Calculated properties

According to r2SCAN, Cu3Au-type Rh₃Hf has a phonon-limited resistivity at 300 K of 11.4 μΩ cm. According to PBEsol, Zn₂Li₅ (R-3m) has a phonon-limited resistivity at 300 K of 19.0 μΩ cm. At the PBEsol level, rock-salt LuS (Fm-3m) (remark: doubtful) shows a phonon-limited resistivity at 300 K of 21.1 μΩ cm. According to r2SCAN, Nb₂WTa (F-43m) has a phonon-limited resistivity at 300 K of 11.0 μΩ cm. At the PBEsol level, Nb2B (P-3m1) (on the lattice of Nb2C) shows a phonon-limited resistivity at 300 K of 21.4 μΩ cm. At the PBEsol level, AuCu3-type Ga₃Sc ((111)-plane biaxial strain: -2.25%, cell clamped out of plane) shows a phonon-limited resistivity at 300 K of 10.4 μΩ cm. At the r2SCAN level, B2 RuTi shows a phonon-limited resistivity at 300 K of 5.3 μΩ cm. According to r2SCAN, Mo₂CGe (P-6m2) has a phonon-limited resistivity at 300 K of 23.5 μΩ cm. At the PBEsol level, NbSiAs (P4/nmm) ((001) biaxial strain, ε = -3.6%) (remark: doubtful: the k-mesh, or the interpolation on it, may be too coarse) shows a phonon-limited resistivity at 300 K of 27.7 μΩ cm. When unstrained NbSiAs (P4/nmm) is measured, the resistivity is 410 μΩ cm (300 K). According to PBEsol, SnTiY (P4/nmm) has a phonon-limited resistivity at 300 K of 61.1 μΩ cm. According to PBEsol, PtRhMo₂ (P4mm) has a phonon-limited resistivity at 300 K of 12.6 μΩ cm. At the PBEsol level, NiAl2 (P-3m1) shows a phonon-limited resistivity at 300 K of 7.2 μΩ cm. According to PBEsol, MoVN₂ (Imm2) has a phonon-limited resistivity at 300 K of 12.3 μΩ cm. At the PBEsol level, InMg₃C (Pm-3m) shows a phonon-limited resistivity at 300 K of 9.9 μΩ cm. According to PBEsol, TaV (Pm-3m) has a phonon-limited resistivity at 300 K of 18.3 μΩ cm. At the r2SCAN level, fcc Au shows a phonon-limited resistivity at 300 K of 2.9 μΩ cm. Experimentally, Au (Fm-3m) has a resistivity of 2.2 μΩ cm (fcc, 293 K). At the r2SCAN level, hexagonal TiB₂ shows a phonon-limited resistivity at 300 K of 6.9 μΩ cm. Experiment gives it a resistivity of 6.7 μΩ cm (single crystal, 298 K, 16.5 and 90 deg from growth axis). At the r2SCAN level, VGeSi (I4mm) (fixed WGeSi cell) shows a phonon-limited resistivity at 300 K of 15.3 μΩ cm. At the PBEsol level, Ru₅Ir (P-6m2) shows a phonon-limited resistivity at 300 K of 7.1 μΩ cm. According to r2SCAN, Li (Im-3m) (pressurized to 0.5 GPa) has a phonon-limited resistivity at 300 K of 10.2 μΩ cm. Experiment gives Li (Im-3m) at ambient pressure a resistivity of 8.55 μΩ cm (DC). At the PBEsol level, alpha-Ta2C (P-3m1) (at 3 GPa) shows a phonon-limited resistivity at 300 K of 14.2 μΩ cm. Experiment gives Ta2C (P-3m1) at ambient pressure a resistivity of 49 μΩ cm (293 K). At the PBEsol level, gamma-MoC (P-6m2) shows a phonon-limited resistivity at 300 K of 7.7 μΩ cm. Measurements on MoC (phase not stated) find a resistivity of 49 μΩ cm (293 K). According to PBEsol, AlNb₂C (P6₃/mmc) (fixed Nb₂SC cell) has a phonon-limited resistivity at 300 K of 16.7 μΩ cm. In the lab, unstrained AlNb2C (211 MAX phase, P63/mmc) shows a resistivity of 39 μΩ cm (300 K). According to PBEsol, W₇Ta (Im-3m) has a phonon-limited resistivity at 300 K of 4.2 μΩ cm. At the PBEsol level, NbWMo2 (Fm-3m) shows a phonon-limited resistivity at 300 K of 5.0 μΩ cm. At the PBEsol level, fcc Al ((110) biaxial strain, ε = -1%) (remark: doubtful: the k-mesh, or the interpolation on it, may be too coarse) shows a phonon-limited resistivity at 300 K of 2.3 μΩ cm. In the lab, unstrained Al (Fm-3m) shows a resistivity of 2.6 μΩ cm (293 K). At the PBEsol level, Co₂IrTa (P4/mmm) shows a phonon-limited resistivity at 300 K of 12.7 μΩ cm. According to PBEsol, CaF2-type NiSi₂ ([001], [110] shear strain component = +3%) has a phonon-limited resistivity at 300 K of 11.4 μΩ cm. When unstrained NiSi2 (Fm-3m) is measured, the resistivity is 50 μΩ cm (approximate value, silicide formed at 750 C). At the PBEsol level, TaTiN (P3m1) shows a phonon-limited resistivity at 300 K of 20.8 μΩ cm. At the PBEsol level, AuCu3-type ScIn3 (Pm-3m) shows a phonon-limited resistivity at 300 K of 14.7 μΩ cm. At the r2SCAN level, rock-salt LaS (Fm-3m) ((001) biaxial strain, ε = -2.4%) shows a phonon-limited resistivity at 300 K of 15.7 μΩ cm. As measured, unstrained LaS (NaCl type, Fm-3m) has a resistivity of 30 μΩ cm. According to r2SCAN, bcc Mo (pressurized to 5 GPa) has a phonon-limited resistivity at 300 K of 5.0 μΩ cm. When Mo (bcc, Im-3m) at ambient pressure is measured, the resistivity is 5.3 μΩ cm (bulk).